| Formula | Symmetry | measured | Theory | Remark | Result |
|---|---|---|---|---|---|
| EuCuTeO6 | P-31c | - | HSE06 | - | calculated direct gap E_g^dir 2.91 eV |
| Li₄SeO₅ | #15 | - | GW (G0W0@r2SCAN) | - | calculated direct gap E_g^dir 6.40 eV; QP weight at the VBM 0.79; Z(CBM) 0.84; calculated band gap in the presence of spin-orbit coupling 6.28 eV; calculated lowest direct bandgap including spin-orbit interaction 6.40 eV |
| ordered Cs₀.₅Rb₁.₅ThTe₃ | #12 | - | r2SCAN+rVV10 | - | calculated direct gap E_g^dir 1.52 eV; calculated band gap in the presence of spin-orbit coupling 1.34 eV |
| Sr₆CaSn(BO₃)₆ | #148 | - | GW (G0W0@r2SCAN) | - | calculated direct gap E_g^dir 7.15 eV; QP weight at the VBM 0.79; Z(CBM) 0.85; calculated band gap in the presence of spin-orbit coupling 7.08 eV; calculated lowest direct bandgap including spin-orbit interaction 7.16 eV |
| Sn(IO3)4 | P-1 | band gap 3.96 eV | HSE06 | - | calculated direct gap E_g^dir 4.39 eV; calculated band gap in the presence of spin-orbit coupling 4.16 eV; calculated lowest direct bandgap including spin-orbit interaction 4.35 eV |
| Nb₃TeI₇ | #156 | - | HSE06 | - | calculated direct gap E_g^dir 1.17 eV; calculated band gap in the presence of spin-orbit coupling 1.08 eV; calculated lowest direct bandgap including spin-orbit interaction 1.08 eV |
| Ca₅PbSe₆ | #12 | - | HSE06 | - | calculated direct gap E_g^dir 3.48 eV; calculated band gap in the presence of spin-orbit coupling 3.07 eV; calculated lowest direct bandgap including spin-orbit interaction 3.28 eV |
| Se₂F | #1 | - | HSE06 | - | calculated direct gap E_g^dir 1.88 eV; calculated band gap in the presence of spin-orbit coupling 1.81 eV |
| K2NaErCl6 | P21/c | - | HSE06 | 4f levels left out | calculated direct gap E_g^dir 7.10 eV |
| CsTl | Fddd | - | HSE06 | - | calculated direct gap E_g^dir 0.60 eV; calculated band gap in the presence of spin-orbit coupling 0.52 eV; calculated lowest direct bandgap including spin-orbit interaction 0.52 eV |
| Fr₃LaBi₂O₆ | #164 | - | HSE06 | - | calculated direct gap E_g^dir 4.03 eV; calculated band gap in the presence of spin-orbit coupling 3.78 eV; calculated lowest direct bandgap including spin-orbit interaction 3.82 eV |
| Rb₂BaZn₂Se₄ | #12 | - | HSE06 | - | calculated direct gap E_g^dir 2.57 eV; calculated band gap in the presence of spin-orbit coupling 2.44 eV |
| C₁₇H₁₁LaO₁₁ | #2 | - | HSE06 | - | calculated direct gap E_g^dir 4.10 eV; calculated band gap in the presence of spin-orbit coupling 4.08 eV |
| Y₄Mo₄O₁₁ | #55 | - | HSE06 | - | calculated direct gap E_g^dir 1.03 eV |
| CaSe₂ | #15 | - | r2SCAN+rVV10 | - | calculated direct gap E_g^dir 0.70 eV |
| Bi₂Se₂S | #160 | - | HSE06 | - | calculated direct gap E_g^dir 1.11 eV; calculated band gap in the presence of spin-orbit coupling 0.38 eV; calculated lowest direct bandgap including spin-orbit interaction 0.38 eV |